| crystal | space group | system | functional | result | expt. |
|---|---|---|---|---|---|
| RbKBaSrBr6 | R3 | - | DD-r2SCANH | calculated smallest direct gap 7.606 eV | - |
| rhombohedral Cs<sub>3</sub>K<sub>2</sub>AgSb<sub>2</sub> | R-3m, No. 166 | -1.5% (0001) biaxial strain | TPSSh | calculated smallest direct gap 1.982 eV; strain-induced change in total energy 2.353 meV per atom; mean in-plane normal stress in the tension-positive convention -0.564 GPa | - |
| trigonal ordered In<sub>0.5</sub>Ga<sub>0.5</sub>Te | P3m1, No. 156 | biaxially strained by +2.4% in the (0001) plane, cell otherwise fixed | HSEsol | calculated smallest direct gap 0.446 eV | - |
| Ga2AlP2As | Imm2 | - | HSE06 | calculated smallest direct gap 2.508 eV | - |
| rock salt calcium oxide | Fm-3m, No. 225 | +1.6% (111) biaxial strain | N12 | calculated smallest direct gap 3.988 eV | unstrained CaO (NaCl type, Fm-3m): smallest direct gap 6.88 eV (single crystal, 2 K, direct gap at X point) |
| orthorhombic Ga<sub>3</sub>NP<sub>2</sub> | C222, No. 21 | in the Al<sub>3</sub>NP<sub>2</sub> lattice | B3PW91 | calculated smallest direct gap 1.373 eV | - |
| LiNbO3-type lithium tantalate | - | at 15 gigapascals | r2SCANh | calculated smallest direct gap 5.570 eV | LiTaO3 (R3c) at ambient pressure: smallest direct gap 4.9 eV (298 K) |
| 6H-PbI2 | P3m1 | - | HSE06 | calculated smallest direct gap 2.939 eV | PbI2 (P-3m1): band gap 2.3 eV |
| trigonal Cs<sub>3</sub>AgMoWO<sub>8</sub> | P3m1, No. 156 | in the Cs<sub>3</sub>NaMoWO<sub>8</sub> lattice | HSE06 | calculated smallest direct gap 5.524 eV | - |
| KYTe2 | P-3m1 | - | sX-LDA | calculated smallest direct gap 2.217 eV | - |
| Sr2STe | P4/mmm | - | DD-RSH-CAM | calculated smallest direct gap 3.194 eV | - |
| MgCd2Te3 | Cmc21 | -1.5% uniaxial strain along [001] | r2SCAN | calculated smallest direct gap 1.865 eV | - |
| Zn2GaPN4 | I-4 | +1% biaxial strain in the (001) plane | PBEsol+U | calculated smallest direct gap 3.429 eV | - |
| trigonal BaSnWO6 | P312, no. 149 | - | LDA | calculated smallest direct gap 2.418 eV | - |
| Mg4Zn2S4TeSe | Cm | - | HSE06 | calculated smallest direct gap 3.528 eV | - |
| SrSiSO6 | P312 | - | DSH | calculated smallest direct gap 8.748 eV | - |
| orthorhombic ordered In<sub>0.75</sub>Ga<sub>0.25</sub>Sb | Pmm2, No. 25 | - | HSE06 | calculated smallest direct gap 0.286 eV | - |
| cubic SrTe (strontium telluride) | Pm-3m, No. 221 | in the BaTe lattice | HSE06 | calculated smallest direct gap 1.227 eV | unstrained SrTe (Fm-3m): smallest direct gap 3.6 eV (optical spectroscopy) |
| trigonal ordered In<sub>0.25</sub>Ga<sub>0.75</sub>P | P3m1, No. 156 | -3.6% (10-10) biaxial strain | HSE06 | calculated smallest direct gap 1.232 eV; strain-induced change in total energy 32.65 meV per atom; mean in-plane normal stress in the tension-positive convention -6.944 GPa | - |
| monoclinic Hg<sub>2</sub>Zn<sub>2</sub>Se<sub>3</sub>Te | Pm, No. 6 | in the Cd<sub>2</sub>Zn<sub>2</sub>Se<sub>3</sub>Te lattice | B1WC | calculated smallest direct gap 0.735 eV | - |
| 2H-YCuO2 | P63/mmc | +1.6% uniaxial strain along [0001], other dimensions held | PBEsol+U | calculated smallest direct gap 3.305 eV | - |
| rhombohedral HgGa<sub>4</sub>Sb<sub>4</sub>Te | R3m, No. 160 | - | HISS | calculated smallest direct gap 0.919 eV | - |
| rhombohedral BaMgS<sub>2</sub>O<sub>8</sub> | R-3, No. 148 | biaxially strained by +2.4% in the (10-10) plane, cell otherwise fixed | HSE12 | calculated smallest direct gap 8.476 eV | - |
| orthorhombic InGa<sub>2</sub>AlAs<sub>4</sub> | Pmm2, No. 25 | - | r2SCANh | calculated smallest direct gap 1.361 eV | - |
| trigonal ordered Sn<sub>0.6</sub>Ge<sub>0.4</sub>S<sub>2</sub> | P-3m1, No. 164 | biaxially strained by -2.4% in the (0001) plane, cell otherwise fixed | HSE06 | calculated smallest direct gap 1.830 eV | - |
| hexagonal K<sub>4</sub>Na<sub>2</sub>AsSb | P-6m2, No. 187 | - | HSE06 | calculated smallest direct gap 0.749 eV | - |
| 27R-silicon carbide | - | ε = +3% along [1-100], all other strain components zero | r2SCAN0 | calculated smallest direct gap 5.162 eV | unstrained SiC (3C, F-43m): smallest direct gap 6.0 eV (298 K) |
| monoclinic Ag<sub>3</sub>ZrF<sub>7</sub> | Cm, No. 8 | - | HSE06 | calculated smallest direct gap 3.557 eV | - |
| monoclinic BeCdSe<sub>2</sub> | Cm, No. 8 | at 0.5 gigapascals | r2SCAN | calculated smallest direct gap 2.048 eV | - |
| C40 chromium disilicide | - | under uniaxial strain of +4.5% in the [11-20] direction | DD-r2SCANH | calculated smallest direct gap 0.912 eV | unstrained CrSi2 (P6222): smallest direct gap 0.67 eV (optical absorption) |
| h-boron nitride | - | under uniaxial strain of +1.2% in the [1-100] direction | HSE06 | calculated smallest direct gap 5.893 eV | BN (hexagonal (layered), P63/mmc): smallest direct gap 6.42 eV (film, 300 K, photocurrent excitation spectroscopy) |
| tetragonal ordered MgS<sub>0.2</sub>Se<sub>0.8</sub> | I4/mmm, No. 139 | - | LDA | calculated smallest direct gap 1.941 eV | - |